Simulation summary

Lu2Si2O7 in C2/m / DFT-HSE06 / computed Eg (direct) 6.51 eV / computed Eg (with SOC) 6.51 eV / density 6.20 g/cm^3 / energy above the convex hull of competing phases -19 meV/atom [observed: optical gap = 7.15 eV (10 K, exciton peak in synchrotron VUV luminescence excitation), density = 6.23 g/cm³ (thortveitite type, monoclinic)]
Bi2Au3Lu3Sb2 in No. 199 / DFT-HSE06 / computed Eg (direct) 0.88 eV
Ni3PdPt2O9 in P-3 / r2SCAN+U / computed Eg (direct) 1.46 eV
Nb3ScO6 in No. 182 / r2SCANh / computed Eg (direct) 1.91 eV / computed Eg (with SOC) 1.86 eV / density 5.91 g/cm^3 / energy above the convex hull of competing phases -44 meV/atom
Ag2Mg2CdSe4 in R-3m / DFT-HSE06 / computed Eg (direct) 1.49 eV
Sc2Zn4BaO8 in No. 10 / DFT-HSE06 / computed Eg (direct) 3.93 eV
CuAsS2 in No. 62 / DFT-HSE06 / computed Eg (direct) 1.10 eV
CuBe2GaSe4 in I-42m / DFT-HSE06 / computed Eg (direct) 2.82 eV